Computed values

Compound  Space group  System  experimental value  Theory  Remark  Theoretical band gap [eV]
KMnSe2  I-4m2  -  -  DFT-PBEsol  -  0.00
MgRb2H4  I4/mmm, #139  on the lattice of Cs2MgH4  -  evGW@r2SCAN  -  6.22
Cs2GeF2Cl4  I4/mmm, #139  at 3 GPa  -  HISS  -  4.85
ZnIrBa2N  P4/mmm, #123  -2% uniaxial strain along [110]  -  HISS  -  0.00
MgCd2HgSe4  I-42m  +2.4% biaxial strain in the (001) plane, other dimensions held  -  OFR2  -  0.70
NiCu5Pt2  I4/mmm, #139  -  -  DFT-HSE06  -  0.00
IrRu3GeSi3  R3, #146  -  -  N12  -  0.00
Tl2CaBr4  C2/m, #12  -  -  DFT-HSE06  -  4.17
calcium nitride fluoride  R-3m, #166  -  -  rev-vdW-DF2  -  1.95
strontium aluminosilicate  P-3, #147  on the lattice of BaAl2Si2O8  -  WC  -  4.72
NaRb5SOTe  P4mm, #99  -  -  GW (G0W0@HSE06)  -  2.61
ordered Cd0.25Zn0.75Te  P-4m2, #115  -  -  DFT-r2SCAN  -  1.54
AlTi5C2  P-6m2, #187  -  -  DFT-HSE06  -  0.00
W4Ni3  P6/mmm  -  -  DFT-HSE06  -  0.00
YCdCsF6  P312, #149  on the lattice of RbCdYF6  -  DSH  -  11.19
CaGa2Te4  P-42m  -  -  BLYP  -  0.45
ordered GaP0.75Sb0.25  Amm2, #38  -  -  MN15  -  2.41
NiIrMnTa  Pmmm, #47  -  -  PBEsol+DMFT  -  0.00
IrZrSb  F-43m, #216  -2.4% biaxial strain in the (001) plane  unstrained IrZrSb (F-43m): optical gap 1.9 eV (diffuse reflectance)  HSE03  -  1.79
Hf2VW  Fm-3m  -  -  PBEsol+DMFT  -  0.00
TaCaNO2  P4mm, #99  -  TaCaNO2 (alloy, Pnma): band gap 2.48 eV (diffuse reflectance)  DFT-r2SCAN  doubtful: two programs disagree under PBEsol  2.44
stannite-type ZnCu2GeTe4  -  -0.75% uniaxial strain along [100]  -  HISS  -  0.78
ZnCd3S4  I-42m  -  -  evGW0@PBEsol  -  2.29
ordered Ge0.5Sn0.5S0.5Se0.5  Cm, #8  -  -  DFT (LDA)  -  0.49